First-principles data

- GdOF [Cmme]: r2SCAN meta-GGA magnetization M 0.0 μB per atom
- Mg2SnSe4 [I-42m]: SG4 static k value 8
- tetragonal Y₃CuO [P4/mbm, tetragonal]: MACE-MPA-0 (machine-learned potential) lowest ω_opt(Γ) (< 0 if imaginary) 53.41 cm^-1
- triclinic ZrTeSe [P1, triclinic], P1-ordered, unlike-pair fraction 67%: r2SCAN meta-GGA electronic DOS in a window of about ±0.4 eV centered on the Fermi energy 0.292 states/eV per atom
- monoclinic SnIBr₂ [C2/m, monoclinic], biaxially strained by -3% in the (001) plane: evGW0@r2SCAN calculated direct band gap 4.552 eV
- SrZrN2 [I-42d], at 6 GPa: GGA-PBEsol directionally averaged hole effective mass (harmonic mean) 0.939 m_e
- Mg2Ta2O7 [C2/m]: WC (remark: doubtful: it includes the strain energy of another functional's geometry) E_form -2.8 eV atom⁻¹
- tetragonal Fe₄IrPdSi₂ [P-4m2, tetragonal]: GGA-PBEsol (remark: doubtful) MCA energy (positive for easy-axis anisotropy) 0.030 meV per atom, MAE density (easy axis if positive) 0.395 MJ/m³
- orthorhombic C₆H₂Br₂N₂O [P2₁2₁2₁, orthorhombic]: rev-vdW-DF2 conduction-band effective mass 4.70 m_e
- tetragonal Sc₂Ag₂Cu₂CdIn [P-4m2, tetragonal]: HSE06 hybrid DFT lowest ω_opt(Γ) (< 0 if imaginary) 35.63 cm^-1
- hexagonal Cd₄Pd₂GaAl [P-6m2, hexagonal], biaxially strained by +1.2% in the (0001) plane: r2SCAN meta-GGA electronic DOS in a window of about ±0.2 eV centered on the Fermi energy 0.225 states/eV per atom, half-trace of the in-plane stress tensor (compression negative) 2.299 GPa
- In [I4/mmm]: r2SCAN+D3(BJ) cell volume per atom 26 Å^3/atom; vs lab value: volume 25.49 Å³/atom (diffraction)
- triclinic Hf₃PtSe₈ [P1, triclinic], biaxially strained by -3% in the (001) plane: HSE06+D3 a 7.116 Å, unit-cell parameter b 7.135 Å, theoretical density 7.959 g/cm^3, mean nearest-neighbour (NN) spacing 2.566 Å, distance from selenium to the closest atom in its first coordination shell 2.506 Å, longest Se bond length in the first coordination shell 2.708 Å
- orthorhombic rhodium pernitride [Pnnm, orthorhombic], +0.8% [010] uniaxial strain: r2SCAN meta-GGA cell volume per atom 9 Å^3/atom
- 1T-niobium disulfide: DFT-LDA (remark: doubtful: it includes the strain energy of another functional's geometry) E_form -1.3 eV atom⁻¹; vs lab value: NbS2 (phase not stated): formation enthalpy -356 kJ/mol (298.15 K)
- monoclinic Ca₂Hf₂ZrO₈ [C2/m, monoclinic]: MACE-MPA-0 (machine-learned potential) cell volume per atom 15 Å^3/atom